First-principles data

We ran DFT (PBEsol) on ordered Ga₀.₈Al₀.₂As₀.₆Sb₀.₄ [Imm2, No. 44] (pressurized to 1 GPa) and found that its mean atomic volume is 24.6 Å3/atom.
We ran PET-OMAD-S (machine-learned potential) on ordered SnCdSe₀.₅Te₁.₅ [I4/mmm, No. 139] and found that its mean atomic volume is 27.6 Å3/atom.
We ran r2SCAN meta-GGA on BaPd₂Sb₂Sc [P3̄m1, No. 164] and found that its mean atomic volume is 24.7 Å3/atom.
We ran EAM (force field) on FeCu2 [Fmmm] (+1.5% biaxial strain in the (001) plane) (remark: not the ground state) and found that its mean atomic volume is 12.0 Å3/atom.
We ran DFT (PBEsol) on Fe₈MgV₃ [R3m, No. 160] (remark: doubtful) and found that its mean atomic volume is 11.7 Å3/atom.
When Cu₃In₂Sb₃Sn [Cm, No. 8] is calculated with r2SCAN meta-GGA, the mean atomic volume is 22.4 Å3/atom.
We ran DFT (PBEsol) on Bi2TeO6 [Aea2] and found that its mean atomic volume is 13.5 Å3/atom.
When Al₂CN₂Ti₅ [R3̄m, No. 166] is calculated with DFT (PBEsol), the mean atomic volume is 12.4 Å3/atom.
We ran DFT (PBEsol) on MgO₆PbTiZn [R3, No. 146] and found that its mean atomic volume is 11.2 Å3/atom.
We ran GFN1-xTB (tight binding) on CdPb₅SeTe₅ [P3m1, No. 156] and found that its mean atomic volume is 29.3 Å3/atom.
When wolframite-type nickel molybdate ((001) in-plane biaxial strain of -2%) is calculated with SevenNet-l3i5 (machine-learned potential), the mean atomic volume is 10.8 Å3/atom.
We ran r2SCAN meta-GGA on Pd₃Pt₃V₂ [Pmmm, No. 47] and found that its mean atomic volume is 14.6 Å3/atom.
When C₂Cl₂FNS [P2₁2₁2₁, No. 19] is calculated with r2SCAN+rVV10, the mean atomic volume is 19.2 Å3/atom. Experiment gives C2Cl2FNS (P212121) a volume of 20.56 Å³/atom (193 K, diffraction).
We ran DFT (PBEsol) on CuNiO₂ [Pmmm, No. 47] and found that its mean atomic volume is 10.1 Å3/atom.
When CNNaO [R3̄, No. 148] is calculated with rev-vdW-DF2, the mean atomic volume is 17.8 Å3/atom.
We ran rev-vdW-DF2 on Sb₃Se₄ [R3̄m, No. 166] and found that its mean atomic volume is 27.1 Å3/atom.